First-principles data

With PBEsol, we obtain for V$_{Cr}$[0] in B1 Cr1 Zr1 (P4/nmm) (24-atom host supercell, chemical potentials taken from the elemental phases) a ΔE$_{f}$ of 2.9 eV.
Calculations on Te$_{Se}$ (site 2 of 3) in a sheet of Mo2 S1 Se3 (1/18 substitution) with HSE06 yield a calculated largest eigenvalue gap in the neighborhood of the Fermi level of 2.057 eV and a calculated energy separation between the highest filled and lowest empty states of 2.057 eV.
With PBEsol, we obtain for the (10-10) surface plane of Ga4 La1 Ni1 Ru2 (R-3m) (4.8 Å thick layer) a density of electronic states g(E) within roughly 0.2 eV on either side of the Fermi level of 0.779 states/eV per atom.
With r²SCAN+SOC, we obtain for Li substituting for Pd in Sr2Pd (I4/mmm) (1 in 9) (remark: doubtful: it includes the strain energy of another functional's geometry) a substitution energy E$_{sub}$ of 1.4 eV.
With BEEF-vdW, we obtain for Fe13Co3 (P4/mmm) a density of electronic states g(E) within roughly 0.4 eV on either side of the Fermi level of 0.673 states/eV per atom, a spin polarization P close to the Fermi level of -8.81 % and a largest local magnetic moment (spin contribution) of 2.581 μB.
With HISS, we obtain for the (101) surface of Nb5AlSn2 (I4/mcm) (6.9 Å film) a WF of 4.0 eV.
With PBEsol, we obtain for O4 Zr3 (Fmmm) a reflectance (589 nm) of 70.71 %, a real refractive index (589 nm) of 1.624, an optical extinction coefficient at a wavelength of 589 nm of 3.910, a real refractive index (193 nm) of 2.105 and an optical extinction coefficient at a wavelength of 193 nm of 0.645.
Calculations on V$_{Ge}$[0] (site 2 of 2) in C1 Ge2 Si3 (P3m1) (calculated in a cell of 24 atoms) with PBEsol yield a density of electronic states g(E) within roughly 0.4 eV on either side of the Fermi level of 0.257 states/eV per atom.
Calculations on Sr substituting for Ag in L12 Pt3Ag (Pm-3m) (1 in 8) with r²SCAN+SOC yield a density of electronic states g(E) within roughly 0.4 eV on either side of the Fermi level of 0.873 states/eV per atom.
Calculations on PbSiO$_{3}$ (lead(II) metasilicate) (Pm-3m) with PBEsol yield a bulk elastic modulus of 220 GPa. In the lab, PbSiO3 (P2/c) shows a bulk modulus of 52 GPa (synchrotron X-ray diffraction in a diamond anvil cell with helium).
With HSE06, we obtain for Ba1 Br6 Ca2 (P-31m) a unit-cell parameter a of 7.473 Å, a c of 6.970 Å, a calculated density of 3.433 g/cm3, a nearest-neighbor distance averaged over all atoms of 2.944 Å and a shortest interatomic contact of 2.905 Å.
With LDA, we obtain for the (010) surface plane of As1 Sc3 Te3 (P2$_{1}$/m) (9.9 Å thick layer) (remark: doubtful: it includes the strain energy of another functional's geometry) a surface energy per unit area of 0.9 J/m².